Simulation summary

[EAM (force field)] β-Pd3Mg (111) surface (Pm-3m, No. 221), film 4.5 angstroms in thickness: surface energy = 1.01 J/m²
[PBEsol] Ru3LaSi2 (P6/mmm, No. 191): density of states within about 0.4 eV of the Fermi level = 0.886 states/eV per atom
[PBE] LuLa3O6 (11-20) surface (P3m1, No. 156), film 7.7 angstroms in thickness: surface energy = 0.87 J/m²
[PBE] RuCoNiGe6 (P3m1), (11-20) surface, 4.1 Å film: surface energy = 0.92 J/m²
[r²SCAN] Al2AsBi (P3m1, No. 156), neutral As antisite on the Al site (next to 1 As and 3 Bi), vs. pure elements, 36 atoms/cell (remark: doubtful: it includes the strain energy of another functional's geometry): defect formation energy = 1.36 eV
[LDA (VWN)] TiN (001) surface, film 6.4 angstroms in thickness: density of states within about 0.2 eV of the Fermi level = 0.418 states/eV per atom
[PBE+D3(BJ)] In2PAs (11-20) surface (R3m, No. 160), film 8.6 angstroms in thickness: calculated smallest direct gap = 0.996 eV
[rSCAN] CdI2, Tl substituting for Cd in a sheet, 1 in 12: electron affinity = 5.91 eV
[PBEsol] Ta6C2N (P312, No. 149): density of states within about 0.4 eV of the Fermi level = 0.328 states/eV per atom, shear modulus (Hill average) = 152.2 GPa, Young's modulus (Hill average) = 389.2 GPa, highest zone-centre vibration of the computed cell = 699.2 cm⁻¹, energy of mixing from Ta2N and Ta2C in the P-31m structure = -14.72 meV/atom, Poisson's ratio (Hill average) = 0.278
[GFN1-xTB (tight binding)] Ga4Al2P3As3 (P1, No. 1): transverse speed of sound in a polycrystal = 2.819 km/s, elastic Debye temperature = 330.7 K
[rev-vdW-DF2] rhombohedral GeSe (R3m): calculated smallest direct gap = 0.467 eV [experiment: GeSe (Pnma): smallest direct gap = 1.15 eV (single crystal, room-temperature absorption)]
[PBE+D3] CdInAlO4 (R3m), (11-20) surface, 8.3 Å film: electron affinity = 4.55 eV
[r²SCAN] Al2Ga2AsPSb2 (Pm): volume = 25.3 Å³ per atom
[LDA] Sn2CGe (R3m), (11-20) surface, 5.8 Å film: mean distance to the nearest neighbour = 2.172 Å, distance between the film's outermost nuclei = 4.983 Å, shortest distance between two atoms = 1.425 Å
[r²SCAN] hexagonal diamond Si (P63/mmc): volume = 20.2 Å³ per atom [experiment: Si (Fd-3m): volume = 20.02 Å³/atom (300 K, diffraction)]
[PBE0] Al3Ga3As4Bi2 (Cm, No. 8), neutral Ga antisite on the As site (site 2 of 2), calculated in a cell of 48 atoms: calculated gap between filled and empty levels = 0.667 eV, net spin moment of the cell = 2 μB, largest spin moment on one atom = 0.171 μB
[r²SCAN] rock-salt ZrC (Fm-3m), W substituting for Zr, 1 in 16: lattice constant a = 4.685 Å, mean distance from the doped site to its 6 nearest neighbours = 2.254 Å, change in volume per atom = -1.749 %
[SevenNet-l3i5+D3(BJ) (machine-learned potential)] GaAlO3 (R32): shear modulus (Hill average) = 112.6 GPa, Young's modulus (Hill average) = 288.6 GPa, elastic constant C11 = 399.4 GPa, elastic constant C12 = 164.4 GPa, elastic constant C13 = 118.6 GPa, elastic constant C33 = 387.0 GPa
[PBE] Ir2GeSi (100) surface (P21, No. 4), film 14.5 angstroms in thickness: work function = 4.60 eV
[PBE] Ti2PbSrO6 (Pmm2, No. 25), neutral O interstitial, calculated in a cell of 30 atoms: largest shift of a host atom = 0.781 Å
[HSE06] alpha-MgH2 (P42/mnm, No. 136), Cu substituting for Mg, substituted fraction x = 1/16: calculated widest gap near the Fermi level = 1.611 eV, calculated gap between filled and empty levels = 1.562 eV, net spin moment of the cell = 1 μB, largest spin moment on one atom = 0.484 μB
[r²SCAN] AlTa (010) surface (Cmmm, No. 65), film 19.0 angstroms in thickness (remark: doubtful: it includes the strain energy of another functional's geometry): surface energy = 2.16 J/m²
[RPBE] S (P3221), I substituting for S, 1 in 27: calculated widest gap near the Fermi level = 0.713 eV, calculated gap between filled and empty levels = 0.462 eV [experiment: undoped S (native sulfur, Fddd): band gap = 2.6 eV (approximate)]
[HSE06@PBE] LiNaAsPN4 (100) surface (I-4, No. 82), film 12.4 angstroms in thickness: ionization potential = 5.32 eV